Simulation summary

compound, symmetry, case, theory, remark, result, experiment
Ti4NiCu, P4/mmm, -, PET-OMat-S (machine-learned potential), -, bulk modulus 127 GPa, -
Zn5STe4, Imm2, -, Stillinger-Weber (force field), without LO-TO splitting, highest zone-center phonon frequency 411 cm⁻¹, -
Zr8CoNi3, P422, -, LAK, doubtful: it includes the strain energy of another functional's geometry, formation energy -0.16 eV per atom, -
Ca4NSbTe, Cmcm, -, r²SCAN+rVV10, -, calculated smallest direct gap 1.314 eV, -
Sn2AsSe, R-3m, on the lattice of Sn2AsTe, r²SCAN, doubtful, mean Fermi velocity 6.380 10⁵ m/s, -
Ga3As2Sb, Pmn2_1, -, HSE, -, calculated band gap 0.62 eV, -
Sc2NiAl, P4/mmm, -, MACE-MPA-0 (machine-learned potential), -, bulk modulus 76 GPa, -
Pt2Mo-type VNi2, Immm, +1% uniaxial strain along [001], GGA-PBEsol, without LO-TO splitting, highest zone-center phonon frequency 277 cm⁻¹, -
LuAuO2, P63/mmc, -, HSE, -, calculated smallest direct gap 3.579 eV, -
Ba2As2O7, Imma, -, GGA-PBEsol, without LO-TO splitting, highest zone-center phonon frequency 770 cm⁻¹, -
scandium monosilicide (ScSi), Pnma, on the lattice of TiSi, HSE, -, calculated band gap 0.00 eV, "unstrained ScSi (Cmcm): band gap 0 eV (metallic, no gap)"
Ti4AlSiN2, P-6m2, -, GGA-PBEsol, -, density of states within about 0.2 eV of the Fermi level 0.450 states/eV per atom; shear modulus (Hill average) 121.3 GPa; Young's modulus (Hill average) 296.7 GPa; elastic constant C11 314.5 GPa; elastic constant C12 93.99 GPa; elastic constant C13 116.0 GPa, -
YSn, P21/m, -, SG4, -, density of states within about 0.4 eV of the Fermi level 0.549 states/eV per atom, -
zinc blende boron nitride, -, +3.6% uniaxial strain along [001], PBEsol+D3, without LO-TO splitting, highest zone-center phonon frequency 1066 cm⁻¹, "unstrained BN (zinc blende, F-43m): highest zone-centre phonon 1055 cm⁻¹ (UV Raman)"
W3Zn2CdGe6, Fmmm, -, GGA-PBEsol, -, volume 15.8 Å³ per atom, -
Mg2CdZnS4, Amm2, -, DD-RSH-CAM, -, calculated smallest direct gap 4.107 eV, -
Ir4Ni2AlIn5, I4/mmm, -, DFT-LDA, -, density of states within about 0.4 eV of the Fermi level 0.335 states/eV per atom, -
LuLiSTe, R-3m, -, GGA-PBEsol, -, calculated smallest direct gap 2.456 eV, -
Rb2MnF5Br, I4mm, -, GGA-PBEsol, doubtful, hole mass (harmonic mean over directions) 3.103 m_e, -
Zn2Y, Fd-3m, -, DFT-LDA, -, formation energy -0.38 eV per atom, "Zn2Y (Imma): formation enthalpy -143.8 kJ/mol, or -0.4968 eV/atom (powder, 298 K, zinc vapour pressure by dew point)"
Cs4SeS5, Cm, -, PBEsol+SOC, doubtful: it includes the strain energy of another functional's geometry, formation energy -0.86 eV per atom, -
TiAg, P-6m2, 1 + 1 superlattice, GGA-PBEsol, -, "density of states within about 0.4 eV of the Fermi level 1.163 states/eV per atom; Drude plasma energy (mean over directions) 4.424 eV; Drude plasma energy (in the basal plane) 4.409 eV; Drude plasma energy (along c) 4.454 eV; resistivity times mean free path, ρλ (mean over directions) 8.218 10⁻¹⁶ Ω m²; resistivity times mean free path, ρλ (in the basal plane) 8.331 10⁻¹⁶ Ω m²", -
Rb2CdGeSe4, I-42m, -, r²SCAN, -, lowest optical phonon at the zone centre (negative if imaginary) 52.79 cm⁻¹; mean electronic relative permittivity 4.848; long-wavelength refractive index (mean over directions) 2.202; birefringence (extraordinary less ordinary index) 0.303, -
mercuric telluride (HgTe), P4_2/mnm, -, r²SCAN+rVV10, -, volume 37.0 Å³ per atom, HgTe (F-43m): volume 33.85 Å³/atom (diffraction)
tungsten oxytribromide (WOBr3), C2/m, "+2% uniaxial strain along [100], other dimensions held", OFR2, -, calculated band gap 0.00 eV, -
Ca4N2ClI, R-3m, -1.2% biaxial strain in the (11-20) plane, HSE, -, lattice constant a 3.701 Å; lattice constant c 41.17 Å; density 3.546 g/cm³; mean distance to the nearest neighbour 2.599 Å; shortest distance from Cl to its first shell of neighbours 2.943 Å; longest distance from Cl to its first shell of neighbours 2.961 Å, -
Sn5GeSi3C, Cm, -4.5% biaxial strain in the (001) plane, SOGGA, -, "density of states within about 0.2 eV of the Fermi level 0.112 states/eV per atom; energy relative to the unstrained cell 36.84 meV/atom; mean in-plane stress, positive in tension -5.367 GPa", -
FrCs4HBr4, I4/m, +1.5% uniaxial strain along [100], DD-r²SCANH+SOC, -, calculated smallest direct gap 5.856 eV, -
RbMoSeO6, P312, -, r²SCAN-L, "doubtful: a missing or small moment may come from starting with too little spin, or none", density of states within about 0.2 eV of the Fermi level 0.200 states/eV per atom, -
Cs4Na2PAs, P-6m2, -, PET-MAD-S 1.6 (machine-learned potential), without LO-TO splitting, highest zone-center phonon frequency 155 cm⁻¹, -
ZrTi3B4, Pmm2, -, r²SCAN, -, volume 11.4 Å³ per atom, -
GeSi2, I-4m2, -1.2% uniaxial strain along [001], r²SCAN, -, volume 20.8 Å³ per atom, -